CZTS (I-42m), point defect Pb_Zn, sublattice concentration 1/4 by DFT-HSE06 => theoretical largest Eg near the Fermi energy 0.808 eV, theoretical E_LUMO − E_HOMO 0.808 eV
zinc metasilicate (Ibam), point defect Te_Zn, sublattice concentration 1/8 by DD-r²SCANH => theoretical largest Eg near the Fermi energy 4.973 eV, theoretical E_LUMO − E_HOMO 4.973 eV
rhombohedral aluminum carbide (R-3m) by DFT (LDA) => theoretical largest Eg near the Fermi energy 1.325 eV, theoretical E_LUMO − E_HOMO 1.325 eV; vs measured: band gap = 3.0 eV (approximate value)
Ga6TeSe2S3 (P3m1), Si substituting for Ga (site 5 of 6), 5.56% Si by SOGGA11 => theoretical largest Eg near the Fermi energy 0.875 eV, theoretical E_LUMO − E_HOMO 0.000 eV
tin disulfide (R-3m) by r²SCAN+rVV10 => theoretical largest Eg near the Fermi energy 1.684 eV, theoretical E_LUMO − E_HOMO 1.684 eV; vs measured: SnS2 (hexagonal, P-3m1): band gap = 2.3 eV
cadmium mercury sulfide (Cd5HgS6) (P2), point defect Cl_S (next to 4 Cd), sublattice concentration 1/12 by DFT-PBEsol => theoretical largest Eg near the Fermi energy 0.657 eV, theoretical E_LUMO − E_HOMO 0.000 eV
InGa6P7 (R3), neutral P vacancy (site 3 of 3), 28-atom cell by DFT-HSE06 => theoretical largest Eg near the Fermi energy 1.427 eV, theoretical E_LUMO − E_HOMO 0.000 eV, total spin magnetic moment of the cell 0.999 μ_B, highest spin moment of any atom 0.097 μ_B
magnesium cadmium telluride (MgCd2Te3) (P3m1), point defect Se_Te (site 3 of 6), sublattice concentration 1/18 by HSEsol => theoretical largest Eg near the Fermi energy 1.716 eV, theoretical E_LUMO − E_HOMO 1.716 eV
tungsten(VI) oxide (P-421m), point defect Te_W, sublattice concentration 1/8 by DFT-HSE06 => theoretical largest Eg near the Fermi energy 2.894 eV, theoretical E_LUMO − E_HOMO 2.894 eV; vs measured: WO3 (P21/c): band gap = 2.7 eV (n-type)
barium indium gallium oxide (Ba2InGaO5) (Ima2), point defect Hg_Ga, sublattice concentration 1/4 by DFT-PBEsol (remark: doubtful: the moment doesn't fit the electron count, so bands are partly filled on this k-mesh) => theoretical largest Eg near the Fermi energy 1.547 eV, theoretical E_LUMO − E_HOMO 0.000 eV
LiGeSe2 (P-1) by DFT-HSE06 => theoretical largest Eg near the Fermi energy 2.034 eV, theoretical E_LUMO − E_HOMO 2.034 eV; vs measured: band gap = 2.08 eV (UV-visible-NIR diffuse reflectance)
In2SeS (P3m1), neutral point defect Se_i, calculated in a cell of 36 atoms by HSE06+D3 => theoretical largest Eg near the Fermi energy 1.368 eV, theoretical E_LUMO − E_HOMO 1.368 eV
tetragonal lanthanum vanadate by DFT (LDA) => theoretical largest Eg near the Fermi energy 2.928 eV, theoretical E_LUMO − E_HOMO 2.928 eV; vs measured: LaVO4 (monoclinic monazite, P21/c): band gap = 3.5 eV (powder)
HgZn2SSe2 (P3m1) by DD-r²SCANH+SOC => theoretical largest Eg near the Fermi energy 1.099 eV, theoretical E_LUMO − E_HOMO 1.099 eV
platinum(II) sulfide (P42/m), point defect Mo_Pt (site 3 of 3), sublattice concentration 1/16 by DFT-HSE06 (remark: doubtful) => theoretical largest Eg near the Fermi energy 0.531 eV; vs measured: PtS (tetragonal, B17, P42/mmc): band gap = 0.64 eV (polycrystal, thermal gap, p-type)
SiN2 (Pa-3) by DD-PBE0 => theoretical largest Eg near the Fermi energy 6.984 eV, theoretical E_LUMO − E_HOMO 6.984 eV
strontium lanthanum zirconium oxide (SrLa2ZrO6) (R3), neutral point defect V_La (site 1 of 2), calculated in a cell of 70 atoms by DFT-PBEsol => theoretical largest Eg near the Fermi energy 3.513 eV, theoretical E_LUMO − E_HOMO 0.625 eV
orthorhombic zinc silicon nitride (Pna21), point defect Sb_Si, sublattice concentration 1/8 by DFT (LDA) => theoretical largest Eg near the Fermi energy 2.088 eV, theoretical E_LUMO − E_HOMO 0.000 eV
InGa2Al5N8 (Pmm2), neutral Ga-on-Al antisite (site 4 of 4), 32-atom cell by RS-DDH => theoretical largest Eg near the Fermi energy 3.356 eV, theoretical E_LUMO − E_HOMO 3.356 eV
MgZn2Te3 (I-4m2), neutral Te vacancy (next to 4 Zn), 30-atom cell by DD-RSH-CAM => theoretical largest Eg near the Fermi energy 2.698 eV, theoretical E_LUMO − E_HOMO 2.698 eV
gallium aluminum arsenide (GaAl6As7) (R3), neutral point defect V_As (site 2 of 3), calculated in a cell of 56 atoms by DFT-PBEsol => theoretical largest Eg near the Fermi energy 0.770 eV, theoretical E_LUMO − E_HOMO 0.000 eV
Ge3Se2Te (P3m1), point defect I_Se (site 1 of 2), sublattice concentration 1/8 by DFT-HSE06 => theoretical largest Eg near the Fermi energy 0.741 eV, theoretical E_LUMO − E_HOMO 0.000 eV
rubidium copper fluoride (Rb2CuF5) (P4/mmm) by DFT-HSE06 => theoretical largest Eg near the Fermi energy 4.170 eV, theoretical E_LUMO − E_HOMO 3.515 eV, highest spin moment of any atom 1.185 μ_B
ScSbSeTe2, nanosheet by DFT-r2SCAN => theoretical largest Eg near the Fermi energy 1.246 eV, theoretical E_LUMO − E_HOMO 1.246 eV
tantalum vanadium oxide (TaVO5) (Pnma), point defect Bi_V, sublattice concentration 1/4 by DFT-r2SCAN => theoretical largest Eg near the Fermi energy 2.138 eV, theoretical E_LUMO − E_HOMO 2.138 eV
ferroelectric lithium tantalate (R3c), point defect B_Li, sublattice concentration 1/8 by optB88-vdW => theoretical largest Eg near the Fermi energy 3.612 eV, theoretical E_LUMO − E_HOMO 0.000 eV; vs measured: undoped LiTaO3 (R3c): band gap = 4.7 eV
BaAl2S2Se2 (Cccm) by PBEsol0 => theoretical largest Eg near the Fermi energy 5.001 eV, theoretical E_LUMO − E_HOMO 5.001 eV
Mg2Cd2STe3 (C2), point defect Bi_Te (site 2 of 2), sublattice concentration 1/12 by evGW@r²SCAN => theoretical largest Eg near the Fermi energy 1.055 eV, theoretical E_LUMO − E_HOMO 1.055 eV
zinc bismuth fluoride (ZnBi2F8) (C2/m), point defect O_F (next to 1 Bi and 1 Zn), sublattice concentration 1/32 by r²SCAN+D4 (remark: doubtful) => theoretical largest Eg near the Fermi energy 3.077 eV
SrCaGa4O8 (Imm2), neutral Sr interstitial, 28-atom cell by GW (G0W0@r²SCAN) => theoretical largest Eg near the Fermi energy 4.416 eV, theoretical E_LUMO − E_HOMO 4.416 eV
KMgAgSe2 (Cmme) by DD-PBE0 => theoretical largest Eg near the Fermi energy 3.085 eV, theoretical E_LUMO − E_HOMO 3.085 eV
LaAlB2O6 (R-3) by DSH => theoretical largest Eg near the Fermi energy 9.048 eV, theoretical E_LUMO − E_HOMO 9.048 eV